DFT results

LiScVS₄ (P2/m) by SevenNet-l3i5 (machine-learned potential) (remark: without LO-TO splitting) => highest optical phonon frequency at Γ 348 1/cm
ordered In₀.₅Ga₀.₅Sb (P3m1) by PET-OMat-S+D3(BJ) (machine-learned potential) (remark: without LO-TO splitting) => highest optical phonon frequency at Γ 200 1/cm
2H-WSe₂ by vdW-DF-C09 (remark: without LO-TO splitting) => highest optical phonon frequency at Γ 300 1/cm; vs measured: highest zone-centre phonon = 310 cm⁻¹ (resonant Raman scattering)
YTaO4 (Cmmm) by GGA-PBEsol (remark: without LO-TO splitting) => highest optical phonon frequency at Γ 803 1/cm; vs measured: YTaO4 (M fergusonite (monoclinic)): highest zone-centre phonon = 825 cm⁻¹ (Raman-active modes only, Raman spectroscopy)
ordered Ge₀.₁₂₅Si₀.₈₇₅ (Pm), +1.2% uniaxial strain parallel to [001] by PET-MAD-S 1.6 (machine-learned potential) (remark: without LO-TO splitting) => highest optical phonon frequency at Γ 498 1/cm
PdSeS (P2₁/c) by rVV10 (remark: without LO-TO splitting) => highest optical phonon frequency at Γ 400 1/cm
monoclinic NaOH (P2₁/m) by GGA-PBEsol (remark: without LO-TO splitting) => highest optical phonon frequency at Γ 3758 1/cm
ordered W₀.₅Mo₀.₅SSe (P6̄m2), biaxially strained by +1.5% in the (0001) plane by PBE+D3(BJ) (remark: without LO-TO splitting) => highest optical phonon frequency at Γ 447 1/cm
YScAlN3 (Imm2) by MACE-MPA-0 (machine-learned potential) (remark: without LO-TO splitting) => highest optical phonon frequency at Γ 587 1/cm
Se (P3₁21), +2% uniaxial strain parallel to [112̄0] by PBE+D3(BJ) (remark: without LO-TO splitting) => highest optical phonon frequency at Γ 205 1/cm; vs measured: unstrained Se (P3221): highest zone-centre phonon = 237 cm⁻¹ (Raman-active A1 mode)
ordered PbHf₀.₅Zr₀.₅O₃ (Pmm2) by SevenNet-0 (machine-learned potential) (remark: without LO-TO splitting) => highest optical phonon frequency at Γ 691 1/cm
Ru₄PbSi₃ (R3) by GGA-PBEsol (remark: without LO-TO splitting) => highest optical phonon frequency at Γ 405 1/cm
Ge2PBr, sheet, -1% biaxial strain in its plane by GGA-PBEsol (remark: without LO-TO splitting) => highest optical phonon frequency at Γ 374 1/cm
cubic perovskite CaHfO₃ (Pm3̄m) by CHGNet 0.3.0 (machine-learned potential) (remark: without LO-TO splitting) => highest optical phonon frequency at Γ 664 1/cm
IrNi₃GeSi₃ (Pm) by PET-OMat-S (machine-learned potential) (remark: without LO-TO splitting) => highest optical phonon frequency at Γ 404 1/cm
NbWS4 (P-6m2) by PBE+D3(BJ) (remark: without LO-TO splitting) => highest optical phonon frequency at Γ 419 1/cm
Cs2RbTaS8 (I-42m) by MACE-MPA-0 (machine-learned potential) (remark: without LO-TO splitting) => highest optical phonon frequency at Γ 522 1/cm
CoSe (P6₃/mmc) by PET-OMat-S (machine-learned potential) (remark: without LO-TO splitting) => highest optical phonon frequency at Γ 223 1/cm
HfSSe (P3m1), biaxially strained by +3% in the (0001) plane by PBE+D3(BJ) (remark: without LO-TO splitting) => highest optical phonon frequency at Γ 286 1/cm
Na3OI (Pm-3m), +1.2% biaxial strain in the (001) plane by GGA-PBE (remark: without LO-TO splitting) => highest optical phonon frequency at Γ 310 1/cm
tetragonal ZrO₂, biaxially strained by +2.4% in the (001) plane by rigid-ion Morse (force field) (remark: doubtful; without LO-TO splitting) => highest optical phonon frequency at Γ 725 1/cm; vs measured: unstrained ZrO2 (tetragonal, P42/nmc): highest zone-centre phonon = 648 cm⁻¹ (powder, Raman spectroscopy)
NiAsS (Immm) by PET-OMat-S (machine-learned potential) (remark: without LO-TO splitting) => highest optical phonon frequency at Γ 344 1/cm
Sr2MnFeO6 (P4/mmm) by PET-OMat-S (machine-learned potential) (remark: without LO-TO splitting) => highest optical phonon frequency at Γ 566 1/cm
ordered Zr₀.₅Ti₀.₅PdSn (P4̄m2), P = 2 GPa by PET-MAD-S 1.6 (machine-learned potential) (remark: without LO-TO splitting) => highest optical phonon frequency at Γ 229 1/cm